Pb4Zr2Sb2O13 [Imm2]
functional: rSCAN
conduction-band effective mass: 0.37 m0

HgCdSe₂ [P3m1], on the lattice of HgMgSe2
functional: PET-MAD-S 1.6 (machine-learned potential)
lowest zone-center optical phonon frequency (negative if imaginary): 26.38 1/cm

Zr₂Si₃C₅ [R3m]
functional: MACE-MPA-0 (machine-learned potential)
lowest zone-center optical phonon frequency (negative if imaginary): -71.24 1/cm

LaAl₃O₆ [R3]
functional: MACE-MPA-0 (machine-learned potential)
remark: without LO-TO splitting
highest Γ-point phonon frequency: 741 1/cm

NbBr₄ [C2/m], +3% biaxial strain in the (100) plane
functional: rev-vdW-DF2
volume: 29.7 Å³/atom
experiment: unstrained NbBr4 (C2/m): volume 28.93 Å³/atom (298 K, diffraction)

Ga₂NP [P4/mmm]
functional: r²SCAN
density of electronic states g(E) within roughly 0.2 eV on either side of the Fermi level: 0.364 states/eV per atom
average band velocity magnitude at E_F: 5.714 10⁵ m/s

cubic perovskite BaPaO₃
functional: GGA-PBEsol
remark: doubtful
highest spin moment of any atom: 0.574 μ_B

Cs2Sn2Cl3Br3 [P-4m2], +3.6% uniaxial strain along [100]
functional: PBE+D3
strain energy E_s: 6.671 meV/atom
σ_uniaxial (tensile > 0): 1.525 GPa

PbSrF₄ [R3̄m], on the lattice of BaSrF4
functional: HSE06@PBE
theoretical E_g^dir: 6.340 eV

Zr₂WPtSi₄ [Pm]
functional: PET-OMat-S (machine-learned potential)
E_form: -0.54 eV atom⁻¹

MnNiP [P6̄2m]
functional: GGA-PBEsol
volume: 10.9 Å³/atom

AlSn₂VO₈ [I4̄]
functional: RPBE
theoretical E_g^dir: 1.507 eV

B₂Al₂N₃P [Pm]
functional: MS2
theoretical E_g^dir: 1.966 eV

Cu₆SnMoS₈ [Pm], -0.5% biaxial strain in the (001) plane
functional: PET-MAD-S 1.6 (machine-learned potential)
volume: 18.7 Å³/atom

Sr₃AsCl₃ [Pm3̄m]
functional: PET-OMat-S+D3(BJ) (machine-learned potential)
K_0: 35 GPa

La₄Al₃FeO₁₂ [Im3̄m], +2.4% biaxial strain in the (001) plane, other dimensions held
functional: DFT-LDA
magnetic moment: 0.25 μB/atom